Within HSE06, a vanadium-for-Ni substitution in ilmenite-type NiTiO₃ (1 in 8) is found to have a calculated widest gap near the Fermi level of 2.269 eV, a calculated gap between filled and empty levels of 1.297 eV, a net spin moment of the cell of 17 μB and a largest spin moment on one atom of 2.465 μB. A Sn-for-Sb substitution (SnSb) (next to 2 S) in ordered Sb₂S₁.₅Te₁.₅ (P1) (1 in 12) was studied in HSE06, where its calculated widest gap near the Fermi level equals 0.938 eV and its calculated gap between filled and empty levels equals 0.000 eV. A neutral Sb vacancy (site 3 of 3) in InAl4Sb5 (I-4m2) (30-atom cell) was studied in HSE06 (remark: doubtful: the run may have ended in a false, metastable or unconverged electronic or spin state), where its calculated widest gap near the Fermi level equals 0.413 eV, its calculated gap between filled and empty levels equals 0.000 eV, its net spin moment of the cell equals 0.000 μB and its largest spin moment on one atom equals 0.000 μB. Within optB88-vdW, an As-for-S substitution (AsS) (site 4 of 4) in ordered Hf₀.₇₅Zr₀.₂₅S₂ (C2/m) (6.25% As) (remark: doubtful) is found to have a calculated widest gap near the Fermi level of 0.381 eV. Within rev-vdW-DF2, Pb substituting for Ga (site 2 of 3) in In3Ga3S2Te4 (Cm) (1 in 9) is found to have a calculated widest gap near the Fermi level of 0.546 eV and a calculated gap between filled and empty levels of 0.000 eV. Within DSH, LiCaAs (P4/nmm) is found to have a calculated widest gap near the Fermi level of 1.920 eV and a calculated gap between filled and empty levels of 1.920 eV. A neutral I vacancy (site 1 of 4) in I (C2) (24-atom cell) was studied in HSE06+D3(BJ), where its calculated widest gap near the Fermi level equals 0.713 eV, its calculated gap between filled and empty levels equals 0.247 eV, its net spin moment of the cell equals 1 μB and its largest spin moment on one atom equals 0.150 μB. Experiment gives undoped I (Cmce) a band gap of 1.3 eV. A Ge-for-Al substitution (GeAl) in Ba₂CaAl₂As₄ (P1̄) (1 in 8) was studied in r2SCAN, where its calculated widest gap near the Fermi level equals 0.470 eV and its calculated gap between filled and empty levels equals 0.000 eV. Within HSE06, a Se-for-Te substitution (SeTe) (3-fold site) in Sb₄Te₃ (R3̄m) (3.7% Se) (remark: doubtful) is found to have a calculated widest gap near the Fermi level of 0.220 eV and a calculated gap between filled and empty levels of 0.220 eV. YTeBr (Pmmn) was studied in vdW-DF-cx, where its calculated widest gap near the Fermi level equals 1.241 eV and its calculated gap between filled and empty levels equals 1.241 eV. A Cl-for-S substitution (ClS) in MoSTe (Pnma) (1 in 8) was studied in r2SCAN+D3(BJ), where its calculated widest gap near the Fermi level equals 0.641 eV and its calculated gap between filled and empty levels equals 0.000 eV. Within DSH, N substituting for O (site 1 of 3) in YGaO3 (C2/c) (1 in 24) is found to have a calculated widest gap near the Fermi level of 4.431 eV, a calculated gap between filled and empty levels of 4.431 eV, a net spin moment of the cell of 1 μB and a largest spin moment on one atom of 0.692 μB. BaYSe₂F (P4/mmm) was studied in HISS+SOC, where its calculated widest gap near the Fermi level equals 2.758 eV and its calculated gap between filled and empty levels equals 2.758 eV. MgCd4SeTe4 (Cm) was studied in HSE06, where its calculated widest gap near the Fermi level equals 1.363 eV and its calculated gap between filled and empty levels equals 1.363 eV. Sn2Si3C2Ge3 (C2) was studied in HISS+SOC, where its calculated widest gap near the Fermi level equals 0.780 eV and its calculated gap between filled and empty levels equals 0.780 eV. A Si-for-Cu substitution (SiCu) in stannite-type Cu₂HgGeS₄ (25% Si) was studied in r2SCAN, where its calculated widest gap near the Fermi level equals 0.861 eV and its calculated gap between filled and empty levels equals 0.000 eV. Experiment gives undoped Cu2HgGeS4 (high-temperature orthorhombic, Pmn21) a band gap of 1.6 eV. YScAs2O8 (I-4m2) was studied in HSE06, where its calculated widest gap near the Fermi level equals 5.939 eV and its calculated gap between filled and empty levels equals 5.939 eV. Within revTPSS, α-BiFeO₃ is found to have a calculated widest gap near the Fermi level of 1.213 eV and a calculated gap between filled and empty levels of 1.213 eV. Within DD-PBE0, a neutral Cs interstitial (Csᵢ) in CsRbHCl (R3m) (28-atom cell) is found to have a calculated widest gap near the Fermi level of 3.473 eV, a calculated gap between filled and empty levels of 1.974 eV, a net spin moment of the cell of 1 μB and a largest spin moment on one atom of 0.033 μB. A neutral O interstitial (Oᵢ) in Ba₂ScFeO₆ (Fm3̄m) (40-atom cell) was studied in HSE06 (remark: not the ground state), where its calculated widest gap near the Fermi level equals 1.637 eV, its calculated gap between filled and empty levels equals 1.637 eV, its net spin moment of the cell equals 12 μB and its largest spin moment on one atom equals 2.748 μB. A S-for-Te substitution (STe) in half-Heusler TiFeTe (1 in 16) was studied in HSE06, where its calculated widest gap near the Fermi level equals 1.980 eV and its calculated gap between filled and empty levels equals 1.980 eV. A Ru-for-Os substitution (RuOs) in Li₄OsH₆ (R3̄c) (1 in 4) was studied in HSE06, where its calculated widest gap near the Fermi level equals 3.925 eV and its calculated gap between filled and empty levels equals 3.925 eV. YCu₃Se₃ (R3̄) was studied in r2SCAN, where its calculated widest gap near the Fermi level equals 1.369 eV and its calculated gap between filled and empty levels equals 1.369 eV. Measurements on YCu3Se3 (trigonal, P-3) find a band gap of 0.88 eV (thermal gap from conductivity). An Ag-for-Cd substitution (AgCd) (site 2 of 2) in Cd₂ZnSe₃ (P3m1) (1 in 8) was studied in PBEsol (remark: doubtful: the moment doesn't fit the electron count, so bands are partly filled on this k-mesh), where its calculated widest gap near the Fermi level equals 0.368 eV and its calculated gap between filled and empty levels equals 0.000 eV. In the lab, undoped Cd2ZnSe3 (alloy, P63mc) shows a band gap of 1.99 eV (295 K, photoluminescence). A neutral As-on-Sb antisite (site 2 of 3) in Al5As2Sb3 (R3m) (40-atom cell) was studied in evGW0@r2SCAN, where its calculated widest gap near the Fermi level equals 1.403 eV and its calculated gap between filled and empty levels equals 1.403 eV. Within HSE06, a Hg-for-Cd substitution (HgCd) (next to 1 S and 3 Se) in ordered Mg₀.₅Cd₀.₅S₀.₇₅Se₀.₂₅ (R3m) (1 in 8) is found to have a calculated widest gap near the Fermi level of 2.039 eV and a calculated gap between filled and empty levels of 2.039 eV. CsHIF₇ (P1̄) was studied in HSE06, where its calculated widest gap near the Fermi level equals 6.635 eV and its calculated gap between filled and empty levels equals 6.635 eV. Within HSE06, an I-for-Te substitution (ITe) (next to 1 Ag and 2 In) in AgIn₅Te₈ (P4̄2m) (1 in 16) is found to have a calculated widest gap near the Fermi level of 0.931 eV and a calculated gap between filled and empty levels of 0.000 eV. In the lab, undoped AgIn5Te8 (P-42m) shows a band gap of 1.11 eV (optical). Within PBEsol, a Sc-for-Mo substitution (ScMo) (site 1 of 2) in ordered W₀.₅Mo₀.₅S₂ (Cm) (1 in 6) is found to have a calculated widest gap near the Fermi level of 0.212 eV and a calculated gap between filled and empty levels of 0.000 eV. Experiment gives undoped W0.5Mo0.5S2 (alloy, P63/mmc) a band gap of 1.4 eV (photoluminescence at ambient conditions). Within HSE06+D3(BJ), Sn₃Pt₂S₈Se₂ (P3m1) is found to have a calculated widest gap near the Fermi level of 0.951 eV and a calculated gap between filled and empty levels of 0.951 eV. Within r2SCANh, a Ge-for-P substitution (GeP) (site 3 of 10) in BaSi₇P₁₀ (P1) (1 in 20) is found to have a calculated widest gap near the Fermi level of 0.956 eV, a calculated gap between filled and empty levels of 0.956 eV, a net spin moment of the cell of 1 μB and a largest spin moment on one atom of 0.299 μB. Pb₆S₂Se₃Te (P1̄) was studied in HSE12, where its calculated widest gap near the Fermi level equals 0.903 eV and its calculated gap between filled and empty levels equals 0.903 eV.